Relaxed structures from a DFT study of Re on Be's site in BeO (P63mc)

They can include metastable forms and reference structures, such as a clean host or a free molecule. Learned potentials proposed many of the starting structures, and made any amorphous part.

A periodic cell (Be51O52Re, charge -4, atomic moments summing to 0.9 μB), relaxed in r2SCAN with forces of up to 0.40 eV/Å left:
104
Lattice="6.7271 6.991 0 -2.6908 9.3213 0 4.0363 2.3303 8.741" pbc="T T T"
Be 5.397 6.23 0.016
Be 2.644 10.842 0.004
Be 5.337 10.944 0.022
Be 4.005 13.163 0.028
Be 1.404 13.251 0.025
Be 1.358 3.437 0.088
Be -0.109 10.983 0.07
O 4.039 8.517 1.642
O 1.38 3.876 1.717
O 4.078 3.898 1.689
O 0.02 6.172 1.67
O 2.707 6.213 1.66
O 5.391 6.221 1.694
O 1.346 8.507 1.656
Be -1.311 10.052 1.69
O 2.723 10.837 1.659
O 0.144 10.905 1.747
O 5.392 10.887 1.665
O 4.033 13.157 1.704
O -1.307 8.399 1.77
O 6.687 8.609 1.946
Be 2.714 3.084 2.224
Be 1.367 5.415 2.168
Be 4.058 5.452 2.191
Be 0.015 7.719 2.232
Be 2.698 7.758 2.188
Be 5.406 7.771 2.241
Be 1.362 10.057 2.2
Be 4.084 10.062 2.157
Be 2.701 12.391 2.208
Be 5.394 12.415 2.2
Be 4.053 14.741 2.212
Be 6.749 10.111 2.259
O 2.681 3.096 3.84
O 1.36 5.435 3.845
O 4.046 5.452 3.815
O 2.708 7.757 3.838
O 1.328 10.03 3.791
O 4.121 10.041 3.754
O 2.696 12.375 3.846
O 5.391 12.407 3.847
O 0.019 7.718 3.873
O 5.38 7.734 3.892
O 6.74 10.128 3.907
O 4.029 14.73 3.859
O 8.09 7.735 3.971
Be 4.017 3.879 4.316
Be 2.711 10.737 4.298
Be 1.352 3.884 4.389
Be 2.7 6.21 4.389
Be 5.398 6.201 4.406
Be 1.355 8.524 4.445
Be 4.053 8.516 4.417
Be 6.775 8.512 4.371
Be 0 10.819 4.36
Be 5.383 10.85 4.389
Be 4.04 13.181 4.367
Be 6.733 13.184 4.403
Be 5.401 15.542 4.382
O 2.767 10.322 5.714
O 3.921 4 5.853
O 2.664 6.21 6.01
O 5.431 6.198 6.034
O 1.308 8.387 6.024
O 4.102 8.41 6.049
O 9.459 8.552 6
O 5.356 10.842 6.028
O 8.035 10.887 6.01
O 6.695 13.149 6.041
O 4.087 13.233 5.973
O 5.413 15.522 6.044
O 6.758 8.543 6.051
Be 2.671 3.105 6.517
Be 4.014 9.999 6.532
Be 4.053 5.463 6.618
Be 5.423 7.732 6.632
Be 2.663 7.757 6.568
Be 8.13 7.768 6.562
Be 6.713 10.085 6.574
Be 5.336 12.393 6.586
Be 8.068 12.423 6.563
Be 2.668 12.914 6.601
Be 6.736 14.729 6.579
Be 4.08 14.778 6.617
Be 1.499 10.395 6.654
O 2.246 11.664 7.274
O 9.156 9.991 8.095
O 6.892 5.551 8.216
O 3.936 5.785 8.167
O 2.646 7.819 8.231
O 8.079 7.772 8.227
O 5.409 7.864 8.215
O 3.999 10.076 8.21
O 6.664 10.13 8.216
O 5.339 12.419 8.216
O 8.044 12.432 8.215
O 6.725 14.703 8.243
O 7.96 16.94 8.294
Re 4.451 3.721 8.583
Be 4.057 8.527 8.729
Be 6.716 8.541 8.724
Be 2.598 10.896 8.714
Be 5.304 10.87 8.734
Be 8.035 10.858 8.723

A periodic cell (Be51O52Re, charge -5), relaxed in r2SCAN with forces of up to 0.61 eV/Å left:
104
Lattice="6.7271 6.991 0 -2.6908 9.3213 0 4.0363 2.3303 8.741" pbc="T T T"
Be 2.64 10.845 0.001
Be 5.343 10.952 0.027
Be 4.008 13.172 0.019
Be 1.413 13.281 0.016
Be 1.369 3.415 0.107
Be 5.593 6.367 0.065
Be -0.121 10.98 0.081
O 4.034 8.517 1.644
Be -1.327 10.032 1.627
O 1.38 3.879 1.725
O 4.081 3.899 1.689
O 0.022 6.173 1.675
O 2.708 6.215 1.659
O 5.403 6.22 1.716
O 1.348 8.501 1.66
O 2.727 10.832 1.656
O 0.155 10.893 1.746
O 5.388 10.889 1.672
O 4.036 13.164 1.699
O -1.297 8.404 1.846
O 6.663 8.602 1.97
Be 2.71 3.07 2.208
Be 1.371 5.417 2.166
Be 4.065 5.457 2.174
Be 0.013 7.722 2.247
Be 2.699 7.753 2.19
Be 1.361 10.049 2.2
Be 4.086 10.059 2.158
Be 2.706 12.39 2.194
Be 5.394 12.419 2.199
Be 4.069 14.752 2.23
Be 5.403 7.767 2.254
Be 6.749 10.101 2.259
O 2.668 3.082 3.813
O 1.361 5.431 3.846
O 4.044 5.455 3.795
O 2.709 7.75 3.843
O 1.323 10.021 3.79
O 4.122 10.036 3.755
O 2.699 12.362 3.827
O 5.391 12.406 3.848
O 0.028 7.708 3.891
O 5.373 7.728 3.908
O 6.736 10.127 3.909
O 4.02 14.721 3.877
O 8.08 7.73 3.998
Be 4.007 3.872 4.263
Be 2.706 10.729 4.295
Be 1.352 3.878 4.387
Be 2.707 6.197 4.406
Be 5.389 6.194 4.42
Be 4.049 8.509 4.428
Be 6.772 8.507 4.384
Be -0.013 10.814 4.36
Be 5.382 10.848 4.39
Be 4.033 13.176 4.374
Be 6.736 13.179 4.412
Be 5.399 15.538 4.391
Be 1.358 8.514 4.453
O 2.766 10.29 5.704
O 3.897 3.99 5.765
O 2.663 6.194 6.02
O 5.437 6.194 6.041
O 1.312 8.361 6.022
O 9.456 8.553 5.99
O 5.346 10.838 6.025
O 8.026 10.889 6
O 6.687 13.14 6.045
O 4.076 13.224 5.972
O 4.103 8.398 6.056
O 6.752 8.545 6.061
O 5.414 15.515 6.054
Be 2.696 3.117 6.513
Be 4.007 9.99 6.538
Be 2.668 7.733 6.574
Be 5.422 7.723 6.644
Be 8.139 7.775 6.587
Be 6.713 10.087 6.574
Be 1.494 10.401 6.637
Be 5.321 12.39 6.588
Be 8.073 12.419 6.562
Be 2.604 12.942 6.572
Be 6.733 14.725 6.582
Be 4.071 14.765 6.628
Be 4.106 5.372 6.689
O 2.214 11.685 7.206
O 9.131 10.022 8.07
O 6.901 5.558 8.223
O 3.954 5.827 8.195
O 2.644 7.822 8.235
O 8.081 7.785 8.223
O 5.41 7.896 8.217
O 3.988 10.091 8.203
O 6.657 10.144 8.213
O 5.341 12.416 8.214
O 8.044 12.442 8.218
O 6.729 14.703 8.245
O 7.973 16.925 8.245
Re 4.448 3.724 8.599
Be 2.543 10.97 8.624
Be 4.053 8.544 8.728
Be 6.737 8.546 8.715
Be 5.292 10.871 8.734
Be 8.029 10.866 8.719

A periodic cell (Be51O52Re, charge -3, atomic moments summing to 1.7 μB), relaxed in r2SCAN with forces of up to 0.18 eV/Å left:
104
Lattice="6.7271 6.991 0 -2.6908 9.3213 0 4.0363 2.3303 8.741" pbc="T T T"
Be 1.371 3.929 0.019
Be 5.335 6.163 0.025
Be -1.303 8.445 0.044
Be 3.99 8.547 0.033
Be 0.022 10.848 0.02
Be 5.334 10.957 0.046
O 4.038 3.874 1.65
O 2.69 6.239 1.641
O 2.694 10.86 1.647
O 4.041 13.212 1.65
O 1.353 3.907 1.676
O 0.003 6.198 1.67
O 5.391 6.202 1.677
O -1.343 8.506 1.708
O 1.328 8.542 1.669
O 4.015 8.557 1.705
O 0.015 10.855 1.676
O 5.355 10.895 1.713
O 6.73 8.54 1.981
Be 4.034 5.465 2.148
Be 2.716 12.408 2.143
Be 2.657 3.08 2.151
Be 1.355 5.439 2.195
Be -0.001 7.754 2.212
Be 2.684 7.777 2.204
Be 5.388 7.774 2.229
Be -1.352 10.09 2.23
Be 1.344 10.095 2.198
Be 4.036 10.096 2.22
Be 6.726 10.092 2.224
Be 5.381 12.433 2.213
Be 4.03 14.757 2.211
O 2.635 3.07 3.743
O 4.025 5.487 3.737
O 2.743 12.394 3.731
O 1.351 5.445 3.834
O 2.677 7.779 3.848
O 1.352 10.096 3.836
O 4.03 14.752 3.846
O 8.098 7.734 3.898
O 0.006 7.757 3.858
O 5.349 7.757 3.897
O 4.04 10.092 3.863
O 6.719 10.135 3.898
O 5.389 12.438 3.854
Be 4.029 3.874 4.096
Be 1.359 3.884 4.398
Be 2.698 6.21 4.383
Be 5.361 6.203 4.395
Be 4.028 8.539 4.409
Be 6.729 8.545 4.369
Be 1.343 8.552 4.4
Be 0.004 10.883 4.402
Be 2.689 10.886 4.393
Be 5.38 10.883 4.409
Be 4.02 13.198 4.39
Be 6.738 13.199 4.402
Be 5.377 15.523 4.411
O 4.037 3.871 5.55
O 2.676 6.229 5.99
O 5.401 6.218 6.002
O 1.336 8.547 6.029
O 4.031 8.537 6.043
O 9.426 8.533 6.011
O 6.738 8.555 6.032
O 2.684 10.851 6.001
O 5.366 10.88 6.043
O 8.068 10.897 6.011
O 4.05 13.208 5.998
O 6.732 13.206 6.031
O 5.382 15.521 6.036
Be 2.901 3.253 6.615
Be 4.048 5.206 6.567
Be 2.688 7.746 6.574
Be 5.388 7.743 6.568
Be 8.094 7.78 6.562
Be 4.008 10.109 6.58
Be 6.753 10.115 6.569
Be 1.342 10.154 6.565
Be 5.36 12.438 6.571
Be 8.13 12.408 6.571
Be 2.489 12.569 6.595
Be 3.984 14.721 6.574
Be 6.725 14.756 6.561
O 6.765 5.432 8.219
O 4.007 5.986 8.234
O 8.044 7.687 8.216
O 5.456 7.827 8.21
O 2.62 7.856 8.219
O 9.017 9.857 8.243
O 4.064 9.996 8.227
O 6.654 10.133 8.216
O 3.085 12.128 8.235
O 5.453 12.437 8.214
O 8.063 12.457 8.224
O 6.729 14.758 8.218
O 8.054 17.088 8.225
Re 4.079 3.973 8.384
Be 4.056 8.495 8.734
Be 6.748 8.582 8.721
Be 5.348 10.875 8.735
Be 6.741 13.201 8.735
Be 5.375 15.511 8.733
Be 8.051 15.568 8.738

A periodic cell (Be51O52Re, charge -2, atomic moments summing to 2.6 μB), relaxed in r2SCAN with forces of up to 0.17 eV/Å left:
104
Lattice="6.7271 6.991 0 -2.6908 9.3213 0 4.0363 2.3303 8.741" pbc="T T T"
Be 1.387 3.959 0.021
Be 5.326 6.149 0.025
Be -1.315 8.493 0.02
Be 3.974 8.547 0.025
Be 0.064 10.848 0.018
Be 2.721 10.878 0.004
Be 5.371 10.934 0.027
Be 1.329 13.166 0.001
Be 4.018 13.231 0.002
O 1.356 3.9 1.67
O 4.035 3.872 1.656
O 0.003 6.205 1.665
O 2.695 6.232 1.653
O 5.378 6.202 1.673
O -1.344 8.527 1.679
O 1.33 8.547 1.666
O 4.016 8.553 1.686
O 0.011 10.865 1.668
O 2.699 10.871 1.658
O 5.373 10.892 1.686
O 4.036 13.212 1.657
O 6.725 8.548 1.926
Be 2.674 3.092 2.178
Be 1.353 5.442 2.194
Be 4.032 5.447 2.175
Be -0.004 7.762 2.2
Be 2.684 7.776 2.2
Be 5.386 7.775 2.216
Be -1.358 10.098 2.215
Be 1.346 10.097 2.196
Be 4.044 10.097 2.206
Be 6.727 10.094 2.217
Be 2.703 12.42 2.172
Be 5.382 12.433 2.201
Be 4.032 14.764 2.199
O 2.665 3.089 3.795
O 1.349 5.445 3.836
O 4.029 5.458 3.789
O 0.002 7.762 3.849
O 2.682 7.776 3.846
O 1.351 10.095 3.836
O 2.718 12.411 3.784
O 5.386 12.435 3.846
O 4.035 14.759 3.84
O 8.092 7.746 3.884
O 5.356 7.758 3.887
O 4.043 10.094 3.853
O 6.722 10.129 3.887
Be 4.036 3.879 4.253
Be 1.349 3.888 4.39
Be 2.694 6.214 4.38
Be 5.372 6.208 4.391
Be 1.343 8.548 4.389
Be 4.032 8.54 4.4
Be 6.728 8.547 4.372
Be 0.002 10.875 4.39
Be 2.692 10.875 4.379
Be 5.381 10.882 4.4
Be 4.032 13.206 4.379
Be 6.733 13.203 4.389
Be 5.38 15.53 4.397
O 4.057 3.88 5.767
O 2.676 6.231 5.999
O 5.405 6.22 6.01
O 1.337 8.546 6.025
O 4.034 8.537 6.04
O 9.419 8.527 6.009
O 6.736 8.555 6.033
O 2.688 10.847 5.999
O 5.365 10.881 6.039
O 8.057 10.894 6.01
O 4.057 13.211 5.998
O 6.733 13.208 6.025
O 5.383 15.523 6.032
Be 2.729 3.14 6.599
Be 4.031 5.389 6.592
Be 2.685 7.763 6.576
Be 5.393 7.761 6.573
Be 8.078 7.766 6.57
Be 1.339 10.127 6.563
Be 4.022 10.095 6.582
Be 6.731 10.112 6.575
Be 2.652 12.444 6.577
Be 5.38 12.436 6.573
Be 8.106 12.419 6.568
Be 4.014 14.738 6.563
Be 6.727 14.756 6.562
O 6.733 5.414 8.217
O 4.058 5.941 8.169
O 8.03 7.666 8.219
O 2.631 7.842 8.221
O 5.45 7.838 8.218
O 8.972 9.832 8.175
O 4.051 10.014 8.225
O 6.639 10.133 8.219
O 3.103 12.185 8.151
O 5.474 12.442 8.219
O 8.073 12.455 8.217
O 6.727 14.757 8.217
O 8.053 17.085 8.215
Re 3.993 3.896 8.388
Be 4.051 8.513 8.737
Be 6.749 8.583 8.731
Be 5.344 10.879 8.739

A periodic cell (Be111O112Re, charge +3, atomic moments summing to 2 μB), relaxed in r2SCAN:
224
Lattice="-1.3454 11.6517 -4.3705 -9.4179 6.991 4.3705 9.4179 -2.3303 8.741" pbc="T T T"
O -1.345 8.546 -2.723
O -2.697 10.864 -2.715
O 0.006 10.864 -2.715
O -4.047 13.204 -2.714
Be -1.345 10.076 -2.154
Be -2.77 12.381 -2.124
O 0 3.369 -0.563
O -1.366 5.485 -0.535
O -2.695 7.783 -0.536
O 0.002 7.781 -0.534
O -4.039 10.1 -0.532
O -1.346 10.101 -0.53
O 1.348 10.099 -0.532
O -5.38 12.423 -0.532
O -2.695 12.424 -0.531
O -6.714 14.745 -0.537
Re 0.001 1.552 -0.264
Be -2.715 6.257 0.005
Be 0.001 6.254 0.01
Be -1.344 8.549 0.008
Be 1.35 8.55 0.006
Be -4.033 8.55 0
Be -5.374 10.877 0.003
Be -2.691 10.864 0.018
Be 0.002 10.863 0.018
Be 2.688 10.875 0.003
Be -6.72 13.203 0
Be -4.043 13.206 0.016
Be -1.345 13.2 0.013
Be -8.048 15.491 0.004
Be -5.378 15.532 0.005
Be -1.476 4.032 0.061
Be -9.355 17.677 0.059
O -4.034 3.882 1.649
O -4.028 8.547 1.649
O -6.707 8.551 1.63
O -8.057 10.889 1.63
O 2.683 10.876 1.649
O -6.72 13.209 1.649
O -1.346 13.203 1.645
O -5.378 15.535 1.649
O 0 1.553 1.684
O -1.35 3.894 1.659
O 1.351 3.894 1.659
O -5.38 6.213 1.652
O -2.691 6.22 1.654
O 0.001 6.218 1.656
O 2.694 6.219 1.655
O -1.342 8.547 1.653
O 1.346 8.546 1.654
O 4.038 8.546 1.653
O -5.382 10.873 1.656
O -2.692 10.875 1.653
O -0.003 10.876 1.652
O -9.417 13.205 1.653
O -4.036 13.203 1.653
O -8.067 15.53 1.652
Be 1.426 0.728 2.247
Be -2.708 3.116 2.215
Be 2.711 3.114 2.216
Be 0.001 3.197 2.246
Be -4.03 5.439 2.188
Be 4.035 5.433 2.187
Be -1.348 5.475 2.208
Be 1.351 5.474 2.208
Be -5.339 7.76 2.174
Be -2.68 7.777 2.187
Be 0.001 7.78 2.19
Be 2.684 7.772 2.187
Be -6.708 10.109 2.166
Be -4.027 10.1 2.186
Be -1.346 10.1 2.189
Be 1.334 10.099 2.185
Be 3.996 10.091 2.174
Be -5.377 12.432 2.186
Be -2.69 12.425 2.188
Be -0.002 12.424 2.187
Be -8.057 12.468 2.176
Be -9.413 14.762 2.19
Be -6.717 14.761 2.188
Be -4.042 14.751 2.183
Be -8.044 17.066 2.206
O 1.35 0.772 3.84
O 4.039 0.776 3.839
O -2.687 3.104 3.84
O 0.001 3.109 3.84
O 2.689 3.101 3.841
O 5.38 3.105 3.836
O -6.696 5.394 3.834
O -4.024 5.431 3.835
O -1.339 5.438 3.847
O 1.342 5.437 3.848
O 4.026 5.421 3.834
O -7.845 7.635 3.804
O 5.353 7.725 3.833
O -5.33 7.763 3.834
O -2.674 7.766 3.836
O 0.002 7.763 3.845
O 2.683 7.762 3.837
O 6.502 9.967 3.805
O -6.747 10.087 3.845
O -4.036 10.098 3.838
O -1.349 10.098 3.836
O 1.329 10.096 3.835
O 3.986 10.093 3.834
O -5.381 12.429 3.838
O -2.69 12.427 3.836
O -0.002 12.427 3.835
O -8.05 12.476 3.836
O -6.717 14.774 3.837
O -4.036 14.757 3.832
Be -2.69 15.501 4.337
Be 2.7 1.553 4.387
Be 5.376 1.56 4.369
Be -1.352 3.885 4.381
Be 1.355 3.883 4.381
Be 4.037 3.876 4.375
Be -5.349 6.195 4.376
Be -2.687 6.217 4.368
Be 0.001 6.219 4.373
Be 2.692 6.211 4.368
Be 5.36 6.17 4.372
Be 6.667 8.356 4.429
Be -3.987 8.548 4.373
Be 1.341 8.546 4.364
Be 4.006 8.526 4.374
Be -6.534 8.583 4.43
Be -1.339 8.55 4.364
Be -5.342 10.896 4.378
Be -2.684 10.877 4.37
Be -0.011 10.874 4.368
Be 2.641 10.875 4.372
Be 5.19 10.915 4.43
Be -7.941 11.023 4.432
Be -6.7 13.247 4.377
Be -4.03 13.201 4.366
Be -1.345 13.191 4.365
Be 1.338 13.198 4.366
Be -5.378 15.542 4.366
O 6.709 -0.769 6
O 2.691 1.55 6.023
O 5.383 1.553 6.026
O -1.346 3.88 6.022
O 1.348 3.879 6.022
O 4.036 3.879 6.022
O 6.722 3.89 6.018
O -5.378 6.212 6.021
O -2.69 6.214 6.02
O 2.694 6.21 6.021
O 5.378 6.209 6.02
O -6.715 8.542 6.027
O -4.029 8.544 6.021
O -1.343 8.548 6.021
O 1.346 8.546 6.02
O 4.034 8.542 6.019
O -5.384 10.869 6.019
O -2.692 10.875 6.021
O -0.003 10.875 6.02
O 2.686 10.872 6.02
O -4.04 13.196 6.018
O -1.346 13.204 6.024
O 1.349 13.195 6.017
O -2.693 15.514 6
O 0.001 6.213 6.058
Be 6.709 0.788 6.536
Be 0.001 3.096 6.546
Be 8.059 3.147 6.545
Be -1.372 5.42 6.515
Be 1.374 5.419 6.515
Be -2.687 7.771 6.545
Be 0 7.802 6.513
Be 2.688 7.766 6.544
Be -1.348 10.108 6.548
Be -4.063 14.727 6.543
Be -1.345 14.734 6.534
Be 4.029 0.775 6.555
Be 2.698 3.097 6.553
Be 5.378 3.111 6.554
Be -4.033 5.43 6.553
Be 4.04 5.427 6.553
Be 6.722 5.439 6.558
Be 5.354 7.744 6.574
Be -5.346 7.754 6.575
Be -4.028 10.098 6.558
Be 1.337 10.105 6.55
Be 4.003 10.084 6.574
Be -2.694 12.42 6.551
Be 0.002 12.42 6.551
Be 2.689 12.42 6.556
O 4.035 0.775 8.207
O 6.745 0.767 8.216
O 0.001 3.1 8.196
O 2.692 3.104 8.203
O 5.381 3.11 8.21
O -4.035 5.441 8.202
O -1.345 5.437 8.217
O 1.347 5.436 8.217
O 4.038 5.437 8.203
O -2.693 7.771 8.197
O 0.001 7.769 8.217
O 2.696 7.769 8.197
O -1.346 10.1 8.202
O 1.347 10.098 8.203
O -2.692 12.426 8.207
O 0.003 12.424 8.208
O -1.344 14.778 8.214
Be 0.001 6.214 8.37
Be 5.342 1.576 8.748
Be 1.346 3.848 8.707
Be 4.033 3.885 8.736
Be -2.718 6.232 8.708
Be 2.72 6.229 8.708
Be -1.372 8.563 8.708
Be 1.374 8.562 8.708
Be -2.696 10.871 8.736
Be 0.001 10.87 8.735
Be -1.345 13.158 8.746
O 1.35 3.862 10.37
O -1.36 8.559 10.372
O 0.002 6.214 10.736
Be -1.453 5.374 10.759
Be 1.455 5.373 10.759
Be 0.001 7.893 10.76
Be 2.718 3.073 10.914

A periodic cell (Be111O112Re, charge +1), relaxed in r2SCAN with forces of up to 0.23 eV/Å left:
224
Lattice="-1.3454 11.6517 -4.3705 -9.4179 6.991 4.3705 9.4179 -2.3303 8.741" pbc="T T T"
O -1.347 8.548 -2.722
O -2.7 10.868 -2.718
O 0.008 10.867 -2.719
O -4.047 13.2 -2.716
Be -1.346 10.095 -2.176
Be -2.708 12.418 -2.149
O -0.001 3.46 -0.617
O -1.375 5.509 -0.535
O -2.698 7.79 -0.536
O 0 7.792 -0.534
O -4.041 10.1 -0.531
O -1.348 10.107 -0.534
O 1.346 10.102 -0.533
O -5.382 12.423 -0.531
O -2.702 12.421 -0.515
O -6.711 14.741 -0.535
Re -0.001 1.556 -0.286
Be -1.409 4.011 0.031
Be -2.712 6.254 0.005
Be 0 6.257 0.003
Be -4.036 8.552 0
Be -1.347 8.558 0.002
Be 1.35 8.555 0.003
Be -5.38 10.875 0.003
Be -2.694 10.873 0.012
Be 0 10.873 0.011
Be -6.72 13.2 -0.001
Be -4.039 13.202 0.011
Be -1.346 13.203 0.007
Be -8.049 15.496 0.004
Be -5.371 15.528 0.001
Be -9.339 17.747 0.029
O -4.033 3.881 1.65
O -4.023 8.55 1.649
O -6.694 8.553 1.627
O -8.049 10.901 1.628
O 2.674 10.878 1.647
O -6.716 13.215 1.648
O -5.376 15.536 1.648
O -1.348 3.895 1.654
O 1.347 3.894 1.655
O -5.376 6.211 1.654
O -2.69 6.223 1.656
O 0.001 6.222 1.653
O 2.693 6.219 1.657
O -1.342 8.549 1.652
O 1.343 8.548 1.652
O 4.031 8.543 1.655
O -5.379 10.876 1.656
O -2.692 10.874 1.657
O -0.006 10.874 1.655
O -9.418 13.213 1.653
O -4.036 13.206 1.656
O -1.347 13.204 1.652
O -8.065 15.531 1.654
O 0 1.554 1.787
Be 1.363 0.765 2.221
Be -2.693 3.108 2.196
Be -0.001 3.128 2.224
Be 2.694 3.107 2.196
Be -4.026 5.436 2.189
Be 4.03 5.429 2.188
Be -1.344 5.456 2.2
Be 1.345 5.454 2.2
Be -5.343 7.765 2.179
Be -2.68 7.775 2.19
Be 0 7.777 2.191
Be 2.681 7.768 2.191
Be -6.72 10.103 2.175
Be -4.032 10.101 2.189
Be -1.347 10.1 2.191
Be 1.332 10.099 2.189
Be 3.996 10.095 2.179
Be -5.377 12.431 2.188
Be -2.69 12.428 2.187
Be -0.003 12.428 2.187
Be -8.056 12.465 2.18
Be -9.415 14.769 2.188
Be -6.716 14.765 2.189
Be -4.037 14.757 2.187
Be -8.056 17.081 2.196
O 4.039 0.777 3.84
O -2.683 3.101 3.84
O 2.685 3.1 3.839
O 5.379 3.105 3.837
O -6.679 5.374 3.835
O -4.014 5.428 3.837
O -1.338 5.438 3.844
O 1.341 5.435 3.843
O 4.021 5.417 3.838
O -7.767 7.59 3.751
O 5.335 7.706 3.833
O -5.306 7.759 3.835
O -2.669 7.768 3.841
O -0.001 7.765 3.842
O 2.672 7.757 3.841
O 6.422 9.922 3.752
O -6.749 10.087 3.842
O -4.037 10.1 3.84
O -1.351 10.098 3.841
O 1.321 10.096 3.84
O 3.959 10.089 3.834
O -5.381 12.427 3.839
O -2.691 12.427 3.838
O -0.003 12.428 3.837
O -8.042 12.501 3.836
O -6.715 14.779 3.839
O -4.039 14.757 3.835
O 1.355 0.77 3.854
O 0 3.117 3.859
Be 4.033 -0.774 4.37
Be 2.693 1.55 4.381
Be 5.38 1.556 4.371
Be -1.345 3.887 4.384
Be 1.347 3.885 4.384
Be 4.029 3.873 4.372
Be -5.345 6.194 4.372
Be -2.677 6.214 4.375
Be 0.001 6.216 4.379
Be 2.682 6.205 4.375
Be 5.357 6.176 4.374
Be 6.649 8.426 4.4
Be -6.586 8.536 4.401
Be -3.993 8.546 4.375
Be -1.336 8.546 4.375
Be 1.334 8.542 4.374
Be 4.001 8.524 4.372
Be -5.369 10.882 4.375
Be -2.69 10.877 4.372
Be -0.013 10.875 4.372
Be 2.645 10.873 4.375
Be 5.24 10.865 4.402
Be -8.011 11.003 4.402
Be -6.704 13.244 4.377
Be -4.034 13.201 4.368
Be -1.346 13.2 4.369
Be 1.342 13.201 4.367
Be -5.377 15.544 4.37
Be -2.692 15.516 4.352
O 6.693 -0.769 5.998
O 2.689 1.553 6.026
O 5.378 1.555 6.026
O -1.346 3.886 6.032
O 1.347 3.884 6.031
O 4.033 3.879 6.021
O 6.717 3.896 6.017
O -5.374 6.212 6.021
O -2.685 6.215 6.027
O 0 6.214 6.035
O 2.687 6.21 6.028
O 5.372 6.21 6.023
O -6.717 8.539 6.023
O -4.029 8.544 6.024
O -1.341 8.544 6.029
O 1.341 8.542 6.028
O 4.031 8.541 6.02
O -5.386 10.868 6.02
O -2.694 10.873 6.022
O -0.005 10.875 6.022
O 2.682 10.869 6.024
O -4.043 13.189 6.017
O -1.347 13.201 6.026
O 1.351 13.189 6.017
O -2.701 15.501 5.997
Be 6.719 0.782 6.545
Be 8.056 3.143 6.549
Be -4.059 14.727 6.548
Be -1.345 14.748 6.543
Be 4.029 0.778 6.557
Be 0 3.102 6.553
Be 2.692 3.104 6.557
Be 5.377 3.111 6.555
Be -4.029 5.433 6.554
Be -1.344 5.437 6.559
Be 1.344 5.435 6.56
Be 4.032 5.43 6.556
Be 6.719 5.445 6.556
Be -5.364 7.761 6.567
Be -2.687 7.77 6.554
Be -0.001 7.767 6.559
Be 2.686 7.765 6.553
Be 5.365 7.758 6.566
Be -4.034 10.096 6.558
Be -1.347 10.101 6.553
Be 1.337 10.098 6.556
Be 4.019 10.088 6.567
Be -2.694 12.422 6.554
Be 0 12.422 6.555
Be 2.694 12.418 6.557
O 4.034 0.776 8.208
O 6.746 0.765 8.213
O 0 3.101 8.2
O 2.694 3.104 8.205
O 5.381 3.109 8.21
O -4.036 5.441 8.203
O -1.339 5.441 8.229
O 1.338 5.441 8.23
O 4.038 5.435 8.205
O -2.693 7.772 8.201
O 0 7.76 8.23
O 2.693 7.769 8.201
O -1.348 10.103 8.203
O 1.345 10.1 8.204
O -2.693 12.428 8.207
O 0.001 12.426 8.21
O -1.344 14.781 8.211
Be 5.367 1.561 8.745
Be 1.347 3.864 8.723
Be 4.035 3.883 8.74
Be -2.706 6.224 8.723
Be 0 6.214 8.734
Be 2.706 6.221 8.723
Be -1.36 8.557 8.723
Be 1.359 8.555 8.723
Be -2.696 10.875 8.738
Be -0.002 10.873 8.739
Be -1.346 13.188 8.743
O 1.356 3.85 10.368
O -1.369 8.57 10.369
O 0 6.214 10.516
Be -1.458 5.372 10.848
Be 1.457 5.372 10.848
Be 0 7.897 10.849
Be 2.714 3.074 10.919
